DFT results

When NiAs-type BeTe in P6₃/mmc, no. 194 is calculated with OFR2, the volume is 19.1 Å³ per atom. When L12 Fe3Pt in Pm-3m (+1.2% biaxial strain in the (110) plane) is calculated with LDA (VWN), the net spin moment is 2.07 μ_B/atom. In the lab, unstrained Fe3Pt (Cu3Au (L1_2) type, ordered, Pm-3m) shows a saturation moment per atom of 2.2 μB (extrapolated to 0 K, magnetization). When Na₂TaBiO₆ in R3, no. 146 ((0001) in-plane biaxial strain of +1.6%) is calculated with r2SCAN, the volume is 12.6 Å³ per atom. We ran PBEsol on K₂NaBi in P6₃/mmc, no. 194 ((0001) in-plane biaxial strain of -2%) and found that its E(ε) − E(0) is 3.549 meV atom⁻¹ and its average in-plane stress (tensile positive) is -0.759 GPa. We ran HSE06 on AlB2-type VB2 in P6/mmm (+4.5% shear strain between [0001] and [1-100]) and found that its min. optical phonon freq. at Γ (imag. as negative) is 444.9 cm⁻¹. We ran PET-MAD-S 1.6 (machine-learned potential) on LiCaSb in P4/nmm, no. 129 and found that its polycrystalline shear modulus in the Voigt-Reuss-Hill approximation is 26.43 GPa, its E_Hill is 64.21 GPa, its second-order elastic constant C11 is 82.44 GPa, its second-order elastic constant C12 is 14.64 GPa, its second-order elastic constant C13 is 25.20 GPa and its second-order elastic constant C33 is 48.56 GPa. When Zr6ScGa2N3 in C2/m is calculated with HSE06 (remark: without LO-TO splitting), the top zone-centre optical mode is 535 cm⁻¹. When BaAuGaGe₂ in I-4m2, no. 119 is calculated with HSE06, the N(E) within ~0.2 eV of E_F is 0.218 states/eV per atom. When Pd₅Ag in P4/mmm, no. 123 is calculated with HISS, the calculated VBM–CBM gap is 0.00 eV. When SiSn in P63mc (at 1 GPa) is calculated with PBE0@PBE, the calculated lowest direct bandgap is 1.405 eV. When K5AuI3Br in Cm is calculated with PBEsol, the mean electronic dielectric constant ε_∞ is 3.080 and the mean long-wavelength refractive index is 1.755. When Sc₃Sb₂Se in Immm, no. 71 (under uniaxial strain of -1.2% in the [100] direction) is calculated with MGGAC, the N(E) within ~0.2 eV of E_F is 0.350 states/eV per atom. We ran HSE06 on SrPbF₆ in R-3, no. 148 (strained +2.25% in shear between [1-100] and [11-20]) and found that its calculated lowest direct bandgap is 6.094 eV. We ran PET-OMat-S (machine-learned potential) on CuS in P63mc (remark: without LO-TO splitting) and found that its top zone-centre optical mode is 315 cm⁻¹. As measured, CuS (P63/mmc) has a highest zone-centre phonon of 475 cm⁻¹ (film, Raman spectroscopy). We ran r2SCAN on TiTa₃Si₂ in Fmm2, no. 42 and found that its intrinsic resistivity at 300 K is 34.7 μΩ·cm. When AlB4N5 in R3m (at 20 GPa) is calculated with LAK, the calculated VBM–CBM gap is 3.69 eV. When ZrV₂S₃Se₃ in P3m1, no. 156 is calculated with rVV10, the volume is 20.9 Å³ per atom. We ran WC on Sr₂Cd₂SiGe in P4mm, no. 99 and found that its formation energy from the elements is -0.42 eV atom⁻¹. We ran PBEsol on RuRhAl₂ in P4/mmm, no. 123 and found that its volume is 13.1 Å³ per atom. We ran r2SCAN on InGa₅Al₂P₈ in R3m, no. 160 and found that its volume is 21.0 Å³ per atom. When VRu₂Zn in Fm-3m, no. 225 (P = 10 GPa) is calculated with PET-MAD-S 1.6 (machine-learned potential), the volume is 12.7 Å³ per atom. We ran r2SCAN on AgPN₂ in I-42d, no. 122 and found that its calculated lowest direct bandgap is 3.097 eV. We ran r2SCAN on AuCu in Pm-3m, no. 221 (remark: doubtful) and found that its mean carrier speed at the Fermi energy is 11.27 10⁵ m/s. When CaNbNO₂ in P4mm, no. 99 is calculated with PBEsol, the mean electronic dielectric constant ε_∞ is 5.349, the mean long-wavelength refractive index is 2.313 and the signed birefringence (n_ε − n_ω) is 0.099.